MoRuW2 [Fm-3m]; vdW-DF-C09; bulk elastic modulus 309 GPa
BCFe2 [Amm2]; r2SCAN; ΔE_f 0.2 eV/atom
NaLiZnSe2 [P3m1]; WC; ΔE_f -1.0 eV/atom
H3I3Se3Ti2Zr [Cm]; r²SCAN+rVV10 (remark: doubtful); electron band mass 1.00 m0
OTi6 [P-31m]; r2SCAN; volume per atom 15 Å³/atom; vs experimental value: volume 15.43 Å³/atom (diffraction)
AsLuO4 [P4/nbm]; RS-DDH; calculated smallest valence-to-conduction band gap at the same k-point 6.062 eV
Ag2Ca4IrN2Rh [I4/mmm]; PBEsol; bulk elastic modulus 85 GPa
TlGaTe2 [P3m1]; LDA (remark: doubtful: it includes the strain energy of another functional's geometry); ΔE_f -0.1 eV/atom
In3NP2 [I-4m2]; PET-OMat-S (machine-learned potential); orientation-averaged phonon thermal conductivity at 300 K 26.64 W/(m·K); 300 K lattice thermal conductivity (LTC) transverse to the c axis 28.61 W/(m·K); isotropic average of the lattice thermal conductivity tensor at 300 K in the absence of isotopic disorder 26.73 W/(m·K)
RuW3 [Pm-3m]; PBEsol; volume per atom 15 Å³/atom
KPbSb [P4/nmm]; PBEsol (remark: without LO-TO splitting); highest-frequency Γ mode without LO–TO splitting 105 cm⁻¹
fluorite CaF2, +0.75% axial strain in the [110] direction; PBEsol (remark: without LO-TO splitting); highest-frequency Γ mode without LO–TO splitting 319 cm⁻¹; vs experimental value: unstrained CaF2 (fluorite, Fm-3m): highest zone-centre phonon 323 cm⁻¹ (single crystal, 300 K, Raman spectroscopy)
AgAuCaGeTe4 [I-4]; r²SCAN+D3(BJ) (remark: doubtful: it includes the strain energy of another functional's geometry); ΔE_f -0.4 eV/atom
Mg3N2 [P63/mmc], (0001) in-plane biaxial strain of -2.25%; SG4; lowest zone-center optical phonon frequency (negative if imaginary) 134.0 cm⁻¹
Ag2GaSrZn [Imm2]; r²SCAN+D3(BJ); ΔE_f -0.2 eV/atom
As2Ba3H3Mg3Sb [R3]; PBEsol+D3(BJ) (remark: doubtful: it relaxed to a cell whose proportions differ from the given one's by over 8%); volume per atom 21 Å³/atom
Ge2TaTi [P2/m]; HSE06; volume per atom 16 Å³/atom
Ga3AlP3As [Cm]; PBEsol; calculated smallest valence-to-conduction band gap at the same k-point 1.450 eV
BiLaZr [P4/nmm]; r²SCAN+SOC; electronic density of states near the Fermi level (within about 0.4 eV) 0.892 states/eV per atom
LaInS2 [P63/mmc]; MACE-MPA-0 (machine-learned potential); ΔE_f -1.4 eV/atom
Cd6Se7Zn [R3m]; r2SCAN; directional harmonic mean hole mass ⟨1/m_h*⟩⁻¹ 0.257 m0
wolframite-type GaTaO4 [P2/c], +1.2% biaxial strain in the (001) plane; HSE06; calculated electronic band gap 5.2 eV; vs experimental value: unstrained GaTaO4 (P2/c): band gap 4.61 eV (powder, diffuse reflectance)
Zr2CrN [R-3m]; PBEsol; lowest zone-center optical phonon frequency (negative if imaginary) 91.42 cm⁻¹
hexagonal GaTe [P63/mmc]; HSE06+D3(BJ); calculated electronic band gap 0.7 eV; vs experimental value: GaTe (P63/mmc): smallest direct gap 1.45 eV (film, optical transmission)
AgPtSb [F-43m]; HSE06; calculated electronic band gap 0.0 eV
NaBrF2 [P63/mmc]; HSE06; volume per atom 19 Å³/atom
GaHf2Rh [P4/mmm]; PET-OMAD-S (machine-learned potential); lowest zone-center optical phonon frequency (negative if imaginary) 84.87 cm⁻¹
AgAlF6 [R-3]; SOGGA11; volume per atom 15 Å³/atom
AsC2SiTa4 [P-6m2]; r2SCAN; volume per atom 14 Å³/atom
ordered Mg0.5Cd0.5Se0.25S0.75 [P1]; HSE06 (remark: doubtful: it includes the strain energy of another functional's geometry); energy relative to the composition-weighted average of MgCdSe2 and MgCdS2 in their Pc forms 11.62 meV per atom
Ga2Al3N5 [R3m], -2.4% biaxial strain in the (0001) plane; r2SCAN; elastic strain energy 20.87 meV per atom; average in-plane stress (σ_xx + σ_yy)/2 (tensile > 0) -13.11 GPa
MoNb [Amm2]; HSE06; ΔE_f -0.1 eV/atom